Calculated properties

Compound & Space group & Case & Method & Remark & Result & observed \\
\hline
CsCl-type RuTi & - & - & PET-OMAD-S (machine-learned potential) & - & VRH shear modulus G 103.1 GPa; VRH Young's modulus 265.0 GPa; elastic modulus C$_{11}$ 396.4 GPa; elastic modulus C$_{12}$ 110.9 GPa; elastic modulus C$_{44}$ 82.69 GPa; ν$_{VRH}$ 0.286 & - \\
AgCuAl & No. 156 & - & EAM (force field) & - & VRH shear modulus G 37.22 GPa; VRH Young's modulus 101.2 GPa; elastic modulus C$_{11}$ 180.6 GPa; elastic modulus C$_{12}$ 95.32 GPa; elastic modulus C$_{13}$ 84.28 GPa; elastic modulus C$_{33}$ 192.5 GPa & - \\
B$_2$AlP$_2$As & No. 156 & - & MACE-MPA-0 (machine-learned potential) & doubtful: it relaxed to a cell whose proportions differ from the given one's by over 8% & VRH shear modulus G 30.74 GPa; VRH Young's modulus 82.94 GPa; elastic modulus C$_{11}$ 151.7 GPa; elastic modulus C$_{12}$ 53.08 GPa; elastic modulus C$_{13}$ 75.46 GPa; elastic modulus C$_{33}$ 114.1 GPa & - \\
NaLi$_2$Sb & No. 225 & - & SevenNet-l3i5 (machine-learned potential) & - & VRH shear modulus G 9.97 GPa; VRH Young's modulus 26.80 GPa; elastic modulus C$_{11}$ 41.21 GPa; elastic modulus C$_{12}$ 22.44 GPa; elastic modulus C$_{44}$ 10.37 GPa; ν$_{VRH}$ 0.344 & - \\
AlGa$_3$Sb$_4$ & No. 215 & - & PBEsol & - & VRH shear modulus G 30.60 GPa; VRH Young's modulus 76.96 GPa; ω$_{max}$(Γ) of the simulation cell 313.7 cm-1; E$_{mix}$ (ref. GaSb and AlSb, both F-43m) 3.153 meV atom⁻¹; ν$_{VRH}$ 0.257; Vickers hardness (empirical model) 4.621 GPa & - \\
B1 RbBr & - & - & PBE & - & VRH shear modulus G 6.32 GPa; VRH Young's modulus 16.11 GPa; elastic modulus C$_{11}$ 27.06 GPa; elastic modulus C$_{12}$ 4.28 GPa; elastic modulus C$_{44}$ 4.17 GPa; ν$_{VRH}$ 0.274 & shear modulus 6.46 GPa, Young's modulus 16.71 GPa (NaCl structure, polycrystal, 298 K, Voigt-Reuss-Hill average of single-crystal constants, from single-crystal elastic constants), C11 31.52 GPa (cubic, single crystal, 300 K), C12 5 GPa (295 K), C44 3.84 GPa (NaCl type, single crystal, 298 K, adiabatic), Poisson's ratio 0.296 (298 K, adiabatic, Hill average of single-crystal elastic constants, ultrasonic) \\
Cs$_3$KF$_4$ & No. 221 & - & PET-OMAD-S (machine-learned potential) & - & VRH shear modulus G 11.73 GPa; VRH Young's modulus 30.35 GPa; ω$_{max}$(Γ) of the simulation cell 160.6 cm-1; ν$_{VRH}$ 0.293; longitudinal wave velocity of the polycrystalline aggregate 3.055 km/s; polycrystalline transverse sound velocity 1.652 km/s & - \\
RbO3Br & R3m & - & PBEsol & - & VRH shear modulus G 13.31 GPa; VRH Young's modulus 32.68 GPa; elastic modulus C$_{11}$ 44.54 GPa; elastic modulus C$_{12}$ 12.87 GPa; elastic modulus C$_{13}$ 11.95 GPa & - \\
TaMo$_2$B$_6$ & No. 166 & - & PET-OMAD-S (machine-learned potential) & - & VRH shear modulus G 173.1 GPa; VRH Young's modulus 432.3 GPa; ω$_{max}$(Γ) of the simulation cell 862.6 cm-1; ν$_{VRH}$ 0.249; longitudinal wave velocity of the polycrystalline aggregate 7.497 km/s; polycrystalline transverse sound velocity 4.335 km/s & - \\
B2 CuZn & - & - & PET-OMAD-S (machine-learned potential) & - & VRH shear modulus G 31.09 GPa; VRH Young's modulus 86.01 GPa; elastic modulus C$_{11}$ 125.8 GPa; elastic modulus C$_{12}$ 120.9 GPa; elastic modulus C$_{44}$ 92.28 GPa; ν$_{VRH}$ 0.383 & shear modulus 36.9 GPa (298 K, Hill average of single-crystal elastic constants, ultrasonic), C11 127.9 GPa (beta-brass, single crystal, 298 K, ultrasonic pulsing), C12 109.7 GPa (experiment), C44 82.4 GPa (experiment), Poisson's ratio 0.356 (298 K, adiabatic, Hill average of single-crystal elastic constants, ultrasonic); CuZn (bcc): Young's modulus 98.067 GPa (polycrystal) \\
ScInN2 & P4/mmm & +3.6% shear strain between [001] and [110] & PBEsol & - & VRH shear modulus G 120.8 GPa; VRH Young's modulus 300.3 GPa; strain-induced change in total energy 6.261 meV atom⁻¹; shear component of the stress tensor 4.691 GPa; ν$_{VRH}$ 0.243 & - \\
rock salt BaS & No. 225 & - & PBEsol & - & VRH shear modulus G 26.01 GPa; VRH Young's modulus 65.79 GPa; elastic modulus C$_{11}$ 104.6 GPa; elastic modulus C$_{12}$ 17.64 GPa; elastic modulus C$_{44}$ 18.19 GPa & - \\
ZrV$_3$ & No. 225 & - & SevenNet-0 (machine-learned potential) & - & VRH shear modulus G 14.23 GPa; VRH Young's modulus 41.24 GPa; ω$_{max}$(Γ) of the simulation cell 208.6 cm-1; enthalpy of mixing ΔH$_{mix}$ with respect to pure Im-3m vanadium and Im-3m zirconium 249.3 meV atom⁻¹; ν$_{VRH}$ 0.449; longitudinal wave velocity of the polycrystalline aggregate 4.899 km/s & - \\
B3N2P & I-4m2 & - & PBEsol & - & VRH shear modulus G 252.8 GPa; VRH Young's modulus 580.1 GPa; elastic modulus C$_{11}$ 610.9 GPa; elastic modulus C$_{12}$ 52.66 GPa; elastic modulus C$_{13}$ 143.3 GPa & - \\
GaAl$_2$PAs$_2$ & No. 119 & - & PET-OMAD-S (machine-learned potential) & - & VRH shear modulus G 38.05 GPa; VRH Young's modulus 96.84 GPa; elastic modulus C$_{11}$ 130.3 GPa; elastic modulus C$_{12}$ 29.33 GPa; elastic modulus C$_{13}$ 53.98 GPa; elastic modulus C$_{33}$ 103.5 GPa & - \\
TiVCN & P3m1 & - & MACE-MPA-0 (machine-learned potential) & - & VRH shear modulus G 145.9 GPa; VRH Young's modulus 371.9 GPa; elastic modulus C$_{11}$ 514.7 GPa; elastic modulus C$_{12}$ 159.5 GPa; elastic modulus C$_{13}$ 159.0 GPa; elastic modulus C$_{33}$ 492.9 GPa & - \\
delafossite YCuO2 & R-3m & - & PBEsol & doubtful: it relaxed to a cell whose proportions differ from the given one's by over 8% & VRH shear modulus G 35.22 GPa; VRH Young's modulus 96.83 GPa; elastic modulus C$_{11}$ 189.8 GPa; elastic modulus C$_{12}$ 69.46 GPa; elastic modulus C$_{13}$ 96.31 GPa; elastic modulus C$_{33}$ 289.1 GPa & - \\
Ni3O2 & R-3m & - & PET-OMAD-S (machine-learned potential) & - & VRH shear modulus G 20.23 GPa; VRH Young's modulus 57.24 GPa; ν$_{VRH}$ 0.415; longitudinal wave velocity of the polycrystalline aggregate 4.672 km/s; polycrystalline transverse sound velocity 1.782 km/s; θ$_D$ from elastic constants 271.9 K & - \\
rock salt RbI & No. 225 & - & PBEsol & - & VRH shear modulus G 5.26 GPa; VRH Young's modulus 13.62 GPa; elastic modulus C$_{11}$ 27.31 GPa; elastic modulus C$_{12}$ 2.91 GPa; elastic modulus C$_{44}$ 2.75 GPa; ω$_{max}$(Γ) of the simulation cell 77.12 cm-1 & shear modulus 5.03 GPa, Young's modulus 13 GPa (polycrystal, 298 K), C11 25.6 GPa (single crystal, 298 K, adiabatic), C12 3.75 GPa (rock salt, single crystal), C44 2.81 GPa (single crystal, 240 K) \\
HfTiN$_2$ & No. 187 & - & PET-OMAD-S (machine-learned potential) & - & VRH shear modulus G 149.1 GPa; VRH Young's modulus 371.2 GPa; elastic modulus C$_{11}$ 466.8 GPa; elastic modulus C$_{12}$ 153.8 GPa; elastic modulus C$_{13}$ 106.2 GPa; elastic modulus C$_{33}$ 520.2 GPa & - \\
hcp Mg & P63/mmc & - & PET-MAD-S 1.6 (machine-learned potential) & - & VRH shear modulus G 20.60 GPa; VRH Young's modulus 52.27 GPa; elastic modulus C$_{11}$ 65.79 GPa; elastic modulus C$_{12}$ 30.69 GPa; elastic modulus C$_{13}$ 18.29 GPa; elastic modulus C$_{33}$ 73.11 GPa & shear modulus 17.3 GPa (A3, 298 K), Young's modulus 45 GPa (hexagonal), C11 59.74 GPa (hcp, single crystal, 298 K), C12 26.24 GPa (single crystal, 298 K, adiabatic, ultrasonic pulse), C13 21.6 GPa (at room temperature, on a single crystal), C33 61.55 GPa (hexagonal, single crystal, 298 K) \\
Heusler ZrNi$_2$In & - & - & PET-OMAD-S (machine-learned potential) & - & VRH shear modulus G 54.71 GPa; VRH Young's modulus 145.7 GPa; elastic modulus C$_{11}$ 191.2 GPa; elastic modulus C$_{12}$ 120.2 GPa; elastic modulus C$_{44}$ 73.14 GPa; ν$_{VRH}$ 0.331 & - \\
KNa$_3$F$_4$ & No. 221 & - & PBE & - & VRH shear modulus G 23.78 GPa; VRH Young's modulus 59.32 GPa; ω$_{max}$(Γ) of the simulation cell 344.1 cm-1; E$_{mix}$ (ref. NaF and KF, both Fm-3m) 70.23 meV atom⁻¹; ν$_{VRH}$ 0.247; longitudinal wave velocity of the polycrystalline aggregate 5.304 km/s & - \\
SnGeO$_4$ & No. 65 & - & PBEsol & - & VRH shear modulus G 104.6 GPa; VRH Young's modulus 269.1 GPa; ν$_{VRH}$ 0.287; longitudinal wave velocity of the polycrystalline aggregate 7.307 km/s; polycrystalline transverse sound velocity 3.997 km/s & - \\
TiCu$_2$Al & No. 225 & P = 16 GPa & PET-OMAD-S (machine-learned potential) & - & VRH shear modulus G 69.51 GPa; VRH Young's modulus 187.3 GPa; elastic modulus C$_{11}$ 239.6 GPa; elastic modulus C$_{12}$ 187.6 GPa; elastic modulus C$_{44}$ 130.9 GPa; ν$_{VRH}$ 0.348 & - \\
TaTiCo$_6$ & No. 187 & - & PET-OMat-S (machine-learned potential) & - & VRH shear modulus G 89.71 GPa; VRH Young's modulus 235.2 GPa; elastic modulus C$_{11}$ 342.0 GPa; elastic modulus C$_{12}$ 164.6 GPa; elastic modulus C$_{13}$ 124.1 GPa; elastic modulus C$_{33}$ 356.4 GPa & - \\
Ti2CuAl & P4/mmm & - & MACE-MPA-0 (machine-learned potential) & - & VRH shear modulus G 52.56 GPa; VRH Young's modulus 138.1 GPa; elastic modulus C$_{11}$ 174.2 GPa; elastic modulus C$_{12}$ 92.83 GPa; elastic modulus C$_{13}$ 106.2 GPa; elastic modulus C$_{33}$ 155.7 GPa & - \\
TiMoCu$_2$ & No. 187 & - & EAM (force field) & doubtful: it relaxed to a cell whose proportions differ from the given one's by over 8% & VRH shear modulus G 28.26 GPa; VRH Young's modulus 76.58 GPa; elastic modulus C$_{11}$ 123.0 GPa; elastic modulus C$_{12}$ 91.73 GPa; elastic modulus C$_{13}$ 49.07 GPa; elastic modulus C$_{33}$ 165.4 GPa & - \\
B2 CoAl & Pm-3m & at 9 GPa & PET-OMAD-S (machine-learned potential) & - & VRH shear modulus G 132.6 GPa; VRH Young's modulus 331.2 GPa; elastic modulus C$_{11}$ 344.0 GPa; elastic modulus C$_{12}$ 158.2 GPa; elastic modulus C$_{44}$ 168.2 GPa; ν$_{VRH}$ 0.249 & CoAl (Pm-3m) at ambient pressure: Young's modulus 300 GPa \\
In$_2$AlAs$_2$Sb & No. 119 & - & PBEsol & - & VRH shear modulus G 26.32 GPa; VRH Young's modulus 68.08 GPa; elastic modulus C$_{11}$ 97.06 GPa; elastic modulus C$_{12}$ 27.11 GPa; elastic modulus C$_{13}$ 42.91 GPa; elastic modulus C$_{33}$ 74.70 GPa & - \\
WMo$_3$ & No. 10 & - & EAM (force field) & - & VRH shear modulus G 132.5 GPa; VRH Young's modulus 344.8 GPa; ν$_{VRH}$ 0.301; longitudinal wave velocity of the polycrystalline aggregate 6.118 km/s; polycrystalline transverse sound velocity 3.265 km/s; θ$_D$ from elastic constants 433.2 K & - \\
NbAs & No. 194 & - & PET-MAD-S 1.6 (machine-learned potential) & - & VRH shear modulus G 63.30 GPa; VRH Young's modulus 165.4 GPa; elastic modulus C$_{11}$ 197.0 GPa; elastic modulus C$_{12}$ 73.64 GPa; elastic modulus C$_{13}$ 142.5 GPa; elastic modulus C$_{33}$ 242.9 GPa & - \\